Computed values

TaTi2LaO8 (I-4m2) by r²SCAN -> computed electronic band gap 2.9 eV
α-PbO2-type GeO2, (001) facet, 4.8 Å thick film by HSE06@PBE -> computed electronic band gap 5.3 eV; vs expt.: bulk GeO2 (rutile, P42/mnm): band gap = 4.68 eV (10 K, optical absorption)
Ga2TeSe, atomically thin sheet by r²SCAN -> computed electronic band gap 1.7 eV
chalcopyrite CuInSe2 (I-42d), (110) surface, 8.3 Å film by HSE06+D3(BJ)-ATM -> computed electronic band gap 1.4 eV; vs expt.: bulk CuInSe2 (chalcopyrite, I-42d): band gap = 1.01 eV (300 K)
ZrHfSi2O8 (I-4) by HSEsol -> computed electronic band gap 6.0 eV
Hf2CN (P4/mmm), (110) facet, 6.8 Å thick film by GGA-PBE -> computed electronic band gap 0.0 eV
Al2TeSe (R3m), atomically thin sheet, 1L by vdW-DF-cx -> computed electronic band gap 1.6 eV
Mg2SSe (R-3m) by GGA-PBEsol -> computed electronic band gap 1.9 eV
AlGaN2 (Cm), (010) facet, 4.7 Å thick film by PBE+D3 -> computed electronic band gap 1.7 eV
Mo3W (Immm), (010) facet, 8.9 Å thick film by GGA-PBEsol -> computed electronic band gap 0.0 eV
quartz (SiO2) (P3221), (0001) facet, 5.5 Å thick film by HSE06@PBE -> computed electronic band gap 5.4 eV; vs expt.: bulk SiO2 (α-quartz, P3121): band gap = 8.9 eV
Al2PSb (R3m) by GGA-PBE -> computed electronic band gap 0.4 eV
GeSiO4 (Cmmm), (010) facet, 12.3 Å thick film by r²SCAN -> computed electronic band gap 2.9 eV
GeSi2N4 (P21/m) by revPBE+D3 -> computed electronic band gap 3.7 eV
In2GaP3 (P3m1), (11-20) surface, 6.1 Å film by HSE06@PBE -> computed electronic band gap 1.2 eV
PbBr2 (R-3m), atomically thin sheet, 5-layer by LDA (VWN) -> computed electronic band gap 2.3 eV; vs expt.: bulk PbBr2 (Pnma): band gap = 4.1 eV (8 K, two-photon excitation spectroscopy)
Cd2SSe (R-3m) by WC -> computed electronic band gap 0.0 eV
Cd4BeSe2Te3 (Cm) by HSE06@PBE -> computed electronic band gap 1.3 eV
ScSb, thin (001)-oriented layer, approximately 12 Å thick, with Lu on the outermost Sc sites by LDA (VWN) -> computed electronic band gap 0.0 eV
Cd5SSe2Te2 (Cm) by HSE06@PBE -> computed electronic band gap 1.1 eV
CdPbSe2 (Pmn21) by HSE06@PBE -> computed electronic band gap 1.1 eV
PbGe (F-43m), (110) facet, 6.8 Å thick film by GGA-PBEsol -> computed electronic band gap 0.0 eV
rock-salt AlN by AM05 -> computed electronic band gap 4.3 eV; vs expt.: AlN (adamantine, P63mc): band gap = 6.2 eV (300 K)
CrReO6 (P21/m) by rev-vdW-DF2 -> computed electronic band gap 0.0 eV